Calculated properties

When Tl2O in R-3m is calculated with BLYP (remark: it relaxed far from the starting structure), the cell volume per atom is 49.4 Å³ per atom. Experimentally, it has a volume of 22.51 Å³/atom (diffraction). When CsCl-type ZrIr is calculated with BLYP, the cell volume per atom is 18.8 Å³ per atom. As measured, ZrIr (Pm-3m) has a volume of 18.26 Å³/atom (diffraction). We ran PBE+D3 on InF3 in R-3c and found that its cell volume per atom is 15.1 Å³ per atom. As measured, it has a volume of 15.19 Å³/atom (diffraction). We ran DFT (LDA) on nickel monoboride in Cmcm and found that its cell volume per atom is 7.6 Å³ per atom. As measured, it has a volume of 8.02 Å³/atom (diffraction). We ran DFT-HSE06 on HfGeO4 in I41/a and found that its cell volume per atom is 10.3 Å³ per atom. In the lab, it shows a volume of 10.34 Å³/atom (diffraction). We ran vdW-DF3-opt2 on iodine monochloride in P2_1/c and found that its cell volume per atom is 32.5 Å³ per atom. As measured, ICl (P21/c) has a volume of 35.72 Å³/atom (diffraction). When D019 yttrium trialuminide is calculated with vdW-DF2, the cell volume per atom is 20.6 Å³ per atom. We ran DFT-r2SCAN on CrCl3 in C2/m and found that its cell volume per atom is 23.6 Å³ per atom. Measurements on CrCl3 (P3212) find a volume of 22.60 Å³/atom (diffraction). When Cu2MnAl Heusler alloy is calculated with rVV10, the cell volume per atom is 13.1 Å³ per atom. Experiment gives it a volume of 13.17 Å³/atom (diffraction). We ran optB86b-vdW on monoclinic CuO in C2/c and found that its cell volume per atom is 10.9 Å³ per atom. Experimentally, CuO (C2/c) has a volume of 9.85 Å³/atom (diffraction). When cubic Laves phase LaRu2 is calculated with PET-OMat (a learned potential that was trained on PBE), at its own relaxed structure and not DFT's, the cell volume per atom is 19.1 Å³ per atom. Experiment gives it a volume of 19.10 Å³/atom (diffraction). We ran revPBE+D3 on dioptase (CuSiO3·H2O) and found that its cell volume per atom is 10.1 Å³ per atom. In experiments on it, the volume is 9.99 Å³/atom (diffraction).